Computed values

crystal  space group  system  experiment  theory  remark  result
vanadium niobium oxide (VNbO₄)  Pc  -1.6% biaxial strain in the (001) plane  -  DFT (PBEsol)  -  longest Nb–neighbour distance in the first coordination sphere 2.053 Å; lattice strain perpendicular to the (001) planes 1.522 %
Zn2GeSiN4  P21  -3% biaxial strain in the (001) plane  -  DFT (PBEsol)  -  longest Ge–neighbour distance in the first coordination sphere 1.844 Å; lattice strain perpendicular to the (001) planes 2.439 %
potassium perruthenate (KRuO₄)  I4₁/a  +1.5% biaxial strain in the (110) plane  unstrained KRuO4 (I41/a): volume 17.03 Å³/atom (diffraction)  SevenNet-0 (machine-learned potential)  -  mean atomic volume 18.5 Å³/atom
intermetallic LuIn₃  Pm-3m  -  band gap 0 eV (a metal, no gap)  PW91  -  theoretical band gap 0.00 eV
SrHgPI  Pmm2  -  -  r2SCAN+D3(BJ)-ATM  -  mean atomic volume 33.9 Å³/atom
intermetallic VMn₄Al₈  I4/mmm  -  -  DFT (PBE)  -  magnetic moment per atom 0.56 μB per atom
HfZrGe₂O₈  Pmm2  at 8 GPa  -  PBE+D3(BJ)  -  cell parameter a 3.373 Å; length of lattice vector b 3.442 Å; c-axis length 10.52 Å; theoretical density 7.381 g/cm^3; mean distance to the closest neighbouring atom 1.941 Å; minimum first-shell coordination distance d_min of Ge 1.891 Å
Al₃P₂As  Imm2  +1.6% biaxial strain in the (001) plane  -  DFT (PBE)  -  mean atomic volume 22.1 Å³/atom
strontium hafnium tin oxide (Sr₂HfSnO₆)  P4/mmm  at 1.5 GPa  -  CHGNet 0.3.0 (machine-learned potential)  -  mean atomic volume 13.9 Å³/atom
intermetallic NbCoPb  F-43m  -  -  PET-OMAD-S (machine-learned potential)  without LO-TO splitting  top zone-centre optical mode 239 cm⁻¹
barium hafnium manganese oxide (Ba₂HfMnO₆)  P4/mmm  -  -  SevenNet-l3i5 (machine-learned potential)  not the ground state  mean atomic volume 14.0 Å³/atom
In₂GaB₂P₅  R3m  -  -  DFT (PBEsol)  -  DOS within ~0.2 eV of EF 0.068 states/eV per atom
GaAlPSb  Pmm2  -  -  rev-vdW-DF2  -  bulk elastic modulus 62 GPa
ordered Mo₀.₇₅W₀.₂₅S₂  Imm2  -0.75% uniaxial strain along [001]  -  PBE+D3(BJ)  -  longest S–neighbour distance in the first coordination sphere 2.405 Å; mean lateral strain ε_lat 0.135 %
cadmium manganese oxide (CdMn₂O₃)  C2/m  spins ferromagnetic  -  DFT (PBEsol)  -  magnetic moment per atom 1.66 μB per atom
cubic calcium fluoride  -  -2.4% biaxial strain in the (001) plane  unstrained CaF2 (Fm-3m): smallest direct gap 12.1 eV (far-UV reflectance)  GW (G0W0 from PBE)  -  theoretical Eg (direct) 11.02 eV
zirconium niobium tungsten nitride (ZrNb₂WN₄)  Cm  -  -  MACE-MPA-0 (machine-learned potential)  -  lowest optical phonon frequency at Γ (imaginary shown as negative) 84.08 cm⁻¹
Ga₄PAs₂Sb  Cm  -  -  PET-MAD-S 1.6+D3(BJ) (machine-learned potential)  without LO-TO splitting  top zone-centre optical mode 348 cm⁻¹
CdZn2S3  Imm2  +0.5% biaxial strain in the (100) plane  -  DFT (PBEsol)  -  strain energy 0.634 meV per atom; mean biaxial stress (tension positive) 0.685 GPa
indium gallium aluminum phosphide (InGaAlP₃)  P3m1  -  -  DFT (PBEsol)  -  orientationally averaged effective hole mass (harmonic average) 0.236 m₀; Hill shear modulus 42.06 GPa; VRH Young's modulus 107.0 GPa; elastic stiffness coefficient c11 140.1 GPa; elastic stiffness coefficient c12 48.88 GPa
NdAuSn  P63mc  -  -  DFT (PBE)  -  DOS within ~0.2 eV of EF 3.330 states/eV per atom; spin polarization near the Fermi level 85.46 %; largest on-site spin moment 3.576 Bohr magnetons
SnSiGe2  Pmm2  -3% biaxial strain in the (010) plane  -  PET-OMAD-S (machine-learned potential)  -  mean atomic volume 23.9 Å³/atom
marcasite-type FeP2  Pnnm  -  -  MACE-MPA-0 (machine-learned potential)  -  lowest optical phonon frequency at Γ (imaginary shown as negative) 206.0 cm⁻¹
rock-salt SnSe  Fm-3m  -  volume 27.27 Å³/atom (diffraction)  PET-MAD-S 1.6 (machine-learned potential)  -  mean atomic volume 27.4 Å³/atom